Calculated properties

Within r2SCAN, sulvanite copper niobium sulfide [P-43m, cubic] is found to have a volume of 20.6 Å³/atom. In the lab, it shows a volume of 20.80 Å³/atom (294 K, diffraction).
Within r2SCAN, samarium oxide (Sm2O3) [C2/m, monoclinic] is found to have a volume of 15.0 Å³/atom. As measured, Sm2O3 (C2/m) has a volume of 14.97 Å³/atom (diffraction).
Cu2HgSiTe2S2 [C2] was studied in r2SCAN, where its volume equals 23.3 Å³/atom.
LaNa3As2 [P-3m1, trigonal] was studied in r2SCAN, where its volume equals 24.0 Å³/atom.
Cu8Ni8Ca6Si7H [Fm-3m, cubic] was studied in r2SCAN, where its volume equals 13.8 Å³/atom.
Within PBEsol, rutile vanadium dioxide is found to have a volume of 9.6 Å³/atom. In the lab, it shows a volume of 9.77 Å³/atom (diffraction).
KMnO(PO4) [Pna21] was studied in r2SCAN+U, where its volume equals 12.5 Å³/atom.
Within r2SCAN, TiTa2Nb2Ni14Te [P-4m2] is found to have a volume of 13.2 Å³/atom.
AgMgCdAlTe4 [I-4] was studied in HSE06+D3, where its volume equals 30.9 Å³/atom.
Within r2SCAN, AlCoY [Pnma, orthorhombic] is found to have a volume of 18.4 Å³/atom.
Within r2SCAN, PtGa [P4/mmm] is found to have a volume of 14.8 Å³/atom.
Cu8Ba3KS8 [C2/m, monoclinic] was studied in r2SCAN, where its volume equals 19.1 Å³/atom.
Within r2SCAN, Cu6YO8 [Fm-3m, cubic] is found to have a volume of 13.1 Å³/atom.
SnAl2Zr [I4/mmm, tetragonal] was studied in r2SCAN, where its volume equals 19.1 Å³/atom.
Within r2SCAN+rVV10, ReCu2Cl6 [R-3, rhombohedral] is found to have a volume of 21.1 Å³/atom.
Within r2SCAN, YMnBi2 [P4/nmm] is found to have a volume of 26.4 Å³/atom.